Calculations on monoclinic Ca2 O5 Y2 (space group C2/m, monoclinic) with r2SCAN yield a density of 4.10 g/cm³ and an E_coh of 6.47 eV per atom. With r²SCAN+rVV10, we obtain for RhGaSb2 (space group Cmce) (no spin) a density of 8.48 g/cm³, an E_coh of 3.85 eV per atom and an electronic density of states at the Fermi level N(EF) of 0.40 per eV per atom. Calculations on monoclinic F15 Fe3 Mo2 (space group C2/m, monoclinic) with r²SCAN+U yield an energy relative to competing phases of 26 meV per atom. With r²SCANh, we obtain for KNiO2 (space group C2/m) a cell volume per atom of 17.1 Å^3/atom. With r2SCAN, we obtain for hexagonal ordered Sc0.4Ga0.6N (space group P63/mmc, hexagonal) a computed minimum direct band gap of 1.94 eV. With r2SCAN, we obtain for cubic Mg1 N2 O2 Zr2 (space group F-43m, cubic) a cell volume per atom of 13.2 Å^3/atom. With r²SCAN+rVV10, we obtain for orthorhombic Ir1 Ru1 Se6 Ta1 (space group Pmn21, orthorhombic) a formation enthalpy of -0.59 eV per atom. Calculations on triclinic Se5 Si1 V2 (space group P-1, triclinic) with r²SCAN+rVV10 yield a maximum local magnetic moment of 1.91 Bohr magnetons, a μ_0M_s of 0.00 T and a spin polarization ratio at the Fermi energy (absolute value) of 0.00 %. With r2SCAN, we obtain for trigonal Al2 N4 Ni1 Zr1 (space group P3m1, trigonal) a formation enthalpy of -1.21 eV per atom. With r²SCAN+rVV10, we obtain for monoclinic Mo1 Nb2 O7 (space group P21/c, monoclinic) a formation enthalpy of -2.69 eV per atom. Calculations on a (201)-oriented tetragonal B1 Li1 Si2 surface (space group P42/nmc, tetragonal) with r2SCAN yield an E_surf of 1.56 J/m2. Calculations on triclinic Hf2 K3 Mg1 Te10 Ti2 (space group P-1, triclinic) with r2SCAN yield a bulk modulus B of 25 GPa. With r2SCAN, we obtain for the (010) surface of Y6FeNi (space group P21/m) an E_surf of 1.06 J/m2. Calculations on Ag10W3O14 (space group P2) with r2SCAN yield a density of 7.45 g/cm³, an energy relative to competing phases of 44 meV per atom and an E_coh of 4.51 eV per atom. With r²SCAN+rVV10, we obtain for hexagonal Ga1 Mn3 Ru1 Sb5 (space group P63mc, hexagonal) a cell volume per atom of 22.4 Å^3/atom. With r2SCAN, we obtain for Li3CoFeS4 (space group Cm) a cell volume per atom of 18.2 Å^3/atom. Calculations on a (001)-oriented orthorhombic Ag1 As1 Mn4 Te3 surface (space group Pmm2, orthorhombic) with r²SCAN+rVV10 (remark: may be polar) yield an E_surf of 0.19 J/m2. With r2SCAN, we obtain for tetragonal Ga1 Mn4 Zn5 (space group P4/m, tetragonal) a maximum local magnetic moment of 3.66 Bohr magnetons, a μ_0M_s of 0.00 T, a spin polarization ratio at the Fermi energy (absolute value) of 0.00 % and an energy by which FM order is favored over the best competing order of -15 meV per magnetic atom. With r2SCAN, we obtain for orthorhombic Ag1 Ca2 Ni1 (space group Pmma, orthorhombic) a formation enthalpy of -0.16 eV per atom. Calculations on tetragonal Fe1 N2 Ni1 Sr2 (space group P42/mnm, tetragonal) with r2SCAN yield a maximum local magnetic moment of 2.08 Bohr magnetons, a μ_0M_s of 0.00 T, a spin polarization ratio at the Fermi energy (absolute value) of 0.00 % and an energy by which FM order is favored over the best competing order of -7.4 meV per magnetic atom. Calculations on orthorhombic Cu2 Ni1 S4 Si1 (space group Fmm2, orthorhombic) with r2SCAN yield a bulk modulus B of 87 GPa. Calculations on famatinite Cu3SbS4 (space group I-42m) with r²SCAN+rVV10 yield a magnetic moment per atom of 0.00 Bohr magnetons per atom. Calculations on MgZn3Se4 (space group I-42m) with HSE06 yield a magnetic moment per atom of 0.00 Bohr magnetons per atom. With PBEsol, we obtain for hexagonal Ga1 Mn2 N1 (space group P63/mmc, hexagonal) a shear modulus G of 95 GPa and a modulus of elasticity in tension of 245 GPa. With evGW0, we obtain for orthorhombic germania (space group Pnma, orthorhombic) a computed bandgap energy of 5.23 eV. In experiments on GeO2 (rutile, P42/mnm), the band gap is 4.6 eV (single crystal, spectroscopic ellipsometry). Calculations on Au2SnMoS6 (space group P-1) with r²SCAN+rVV10 yield a cell volume per atom of 21.4 Å^3/atom. With r²SCAN+U, we obtain for rhombohedral Cu1 Fe1 La2 O6 (space group R-3, rhombohedral) a formation enthalpy of -2.57 eV per atom. Calculations on a (01-11)-oriented trigonal Be2 Ca1 P2 surface (space group P-3m1, trigonal) with r2SCAN yield an E_surf of 0.53 J/m2. Calculations on monoclinic Bi1 O5 Sr3 (space group C2/c, monoclinic) with r2SCAN yield a formation enthalpy of -2.39 eV per atom. With PBEsol+DMFT at 600 K, we obtain for rhombohedral Al1 O3 V1 (space group R3c, rhombohedral) (double counting: following, bands: pbesol, kelvin: 600) a fraction of states at the poorer edge of the gap from a single magnetic species in dynamical mean-field theory of 87 %. With r²SCAN+rVV10, we obtain for orthorhombic Mo2 S6 V1 (space group Cmcm, orthorhombic) a density of 4.55 g/cm³, an E_coh of 4.92 eV per atom and an electronic density of states at the Fermi level N(EF) of 0.389 per eV per atom. Calculations on Y6O8(O2) (space group C2/m) with r2SCAN yield a computed bandgap energy of 4.32 eV.